Simulation summary

In the lab, CuFe2S3 (Pnma) shows a bulk modulus of 64 GPa (orthorhombic cubanite, powder, 300 K, XRD volume compression). With PBEsol, Reuss's bound, as under hydrostatic pressure, we obtain for cubanite (CuFe2S3) (Pnma) (remark: it relaxed far from the starting structure) a B0 of 61 GPa.